DFT results

| formula | space group | case | method | remark | result | experiment |
|---|---|---|---|---|---|---|
| Mg5HgO6 | #10 | - | mBJ | - | calculated bandgap 2.83 eV | - |
| Cd3ZnSe3Te | #6 | under biaxial strain of -2.4% in the (010) plane, other dimensions fixed | HSE06 | - | mean NN distance 2.549 angstrom; shortest Cd–neighbor distance in the first coordination shell 2.615 angstrom; longest Cd–neighbour distance in the first coordination sphere 2.782 angstrom | - |
| HfZrPt2S8 | C2/m | - | PET-OMat-S+D3(BJ) (machine-learned potential) | - | bulk modulus K 47 GPa | - |
| RbAu3Te2 | #164 | - | LDA | doubtful: it relaxed to a cell whose proportions differ from the given one's by over 8% | Debye temperature ΘD from the average sound velocity 111.3 K | - |
| HgZn2S2Te | P3m1 | - | LDA | - | elastic constant C44 20.58 GPa; ν_VRH 0.341; longitudinal acoustic velocity (polycrystalline average) 3.958 km/s; transverse sound velocity vt of the polycrystalline aggregate 1.947 km/s; Debye temperature ΘD from the average sound velocity 227.2 K | - |
| TiVTaS6 | #156 | at the lattice parameters of TiSnTaS6 | HSE06+D3(BJ) | - | calculated bandgap 0.00 eV | - |
| CsK2ScP2O8 | #164 | -1.2% [11-20] uniaxial strain | HSE06 | - | calculated bandgap 6.27 eV | - |
| Ag2ZnSiSTe3 | #8 | - | PBEsol | - | formation energy from the elements -0.18 eV atom⁻¹ | - |
| Be3HgTe4 | #215 | - | GFN1-xTB (tight binding) | - | lowest optical phonon frequency at Γ (imaginary shown as negative) 80.73 1/cm | - |
| CsNaS | #129 | - | PBEsol | - | cell parameter a 4.746 angstrom; c lattice constant 7.819 angstrom; mass density 3.544 g/cm³; mean NN distance 3.062 angstrom | a = 4.821, c = 7.856 Å (diffraction) |
| Ni2AgZn | #123 | pressurized to 6 GPa | PET-OMat-S (machine-learned potential) | - | volume 12.6 Å3/atom | - |
| antifluorite dimagnesium carbide | - | +0.75% (110) biaxial strain | r2SCAN+D4 | - | strain energy per atom 1.083 meV atom⁻¹; mean in-plane normal stress in the tension-positive convention 1.726 GPa | - |
| Hg4SiGe3Te4 | #156 | -1.5% (0001) biaxial strain | HSE06 | - | volume 28.8 Å3/atom | - |
| AgNi2AlO4 | #121 | +2.4% (110) biaxial strain | BEEF-vdW | - | calculated bandgap 0.00 eV | - |
| BiAlO3 | #99 | pressurized to 20 GPa | PBEsol+D3(BJ) | - | calculated bandgap 1.95 eV | - |
| VTa2 | I4/mmm | - | r2SCAN+SOC | - | volume 16.5 Å3/atom | - |